{"compound": "hexagonal K2SeO", "space_group": "No. 186", "system": "-1.6% uniaxial strain along [0001]", "method": "LDA", "cell parameter a [Å]": 4.654, "c-axis lattice parameter [Å]": 9.611, "density ρ [g cm⁻³]": 3.189, "mean nearest-neighbour distance [Å]": 2.350, "minimum first-shell distance around K [Å]": 2.733, "maximum first-shell bond length around potassium [Å]": 3.440}
{"compound": "triclinic Na2CaZrO4", "space_group": "No. 1", "method": "MACE-MPA-0+D3(BJ) (machine-learned potential)", "VRH shear modulus G [GPa]": 61.08, "VRH Young's modulus [GPa]": 149.5, "highest Gamma-point phonon wavenumber of the calculated cell [cm-1]": 601.5, "ΔE vs. C2/m order [meV per atom]": 5.603}
{"compound": "hexagonal ZrSiC2", "space_group": "No. 186", "method": "GLLB-SC", "calculated E_gap [eV]": 1.81}
{"compound": "cubic lead pyrotantalate", "space_group": "No. 227", "system": "on the lattice of Cd2Ta2O7", "method": "HSEsol", "calculated E_gap [eV]": 2.21}
{"compound": "Bi2Sb2SeTe5", "system": "sheet, +3% uniaxial strain along a shortest lattice vector, other dimensions held", "method": "RPBE", "electron affinity [eV]": 4.57}
{"compound": "Cs2MoTlF6", "space_group": "Fm-3m", "method": "GGA-PBE", "net magnetic moment μ [μB/atom]": 0.30}
{"compound": "InGaAlN3", "space_group": "Imm2", "method": "MACE-MPA-0 (machine-learned potential)", "bulk modulus B_0 [GPa]": 157}
{"compound": "hexagonal Zr3Si3N8", "space_group": "No. 174", "method": "RPBE", "calculated lowest direct bandgap [eV]": 2.183}
{"compound": "orthorhombic hafnium oxide", "space_group": "No. 29", "method": "GGA-PBEsol", "VRH shear modulus G [GPa]": 118.8, "VRH Young's modulus [GPa]": 304.2, "Poisson's ratio (Voigt–Reuss–Hill average)": 0.280, "polycrystalline P-wave velocity [km s⁻¹]": 6.029, "transverse wave speed c_T in a polycrystalline solid [km s⁻¹]": 3.332, "experimental value": "HfO2 (P21/c): shear modulus 109.2 GPa (powder, sonic resonance at room temperature); HfO2 (monoclinic, P21/c): Young's modulus 240 GPa (298 K); HfO2 (phase not stated): Poisson's ratio 0.2"}
{"compound": "rutile titanium dioxide", "space_group": "No. 136", "system": "+2.4% biaxial strain in the (110) plane", "method": "PW91", "hole effective mass (harmonic mean over directions) [m_0]": 3.086, "experimental value": "unstrained TiO2 (anatase, I41/amd): hole mass 0.8 m_e (298 K)"}
{"compound": "Ba2SrTi3O9", "space_group": "Pmm2", "method": "rigid-ion Morse (force field)", "remark": "doubtful", "bulk modulus B_0 [GPa]": 164}
{"compound": "hexagonal tantalum phosphide", "space_group": "No. 187", "system": "-0.75% biaxial strain in the (11-20) plane", "method": "GGA-PBE", "D(E) averaged from about 0.2 eV below to about 0.2 eV above E_F [states/eV per atom]": 0.152, "⟨v_F⟩ [10⁵ m/s]": 4.081, "E_strain [meV per atom]": 2.273, "mean in-plane stress (negative in compression) [GPa]": -2.978}
{"compound": "Ca2TiGeO6", "space_group": "P4/mmm", "method": "PW91", "calculated lowest direct bandgap [eV]": 2.527}
{"compound": "triclinic lithium manganese(III) oxide", "space_group": "No. 2", "system": "-4.5% biaxial strain in the (001) plane, other dimensions held", "method": "r²SCAN", "calculated E_gap [eV]": 1.87}
{"compound": "monoclinic TaNbO5", "space_group": "No. 6", "system": "-1% biaxial strain in the (001) plane", "method": "GGA-PBEsol", "volume [A^3/atom]": 13.6}
{"compound": "trigonal Ga2Al4PAs5", "space_group": "No. 156", "method": "GGA-PBEsol", "cell parameter a [Å]": 3.977, "c-axis lattice parameter [Å]": 19.63, "density ρ [g cm⁻³]": 4.031, "mean nearest-neighbour distance [Å]": 2.431, "minimum first-shell distance around P [Å]": 2.381, "maximum first-shell bond length around phosphorus [Å]": 2.411}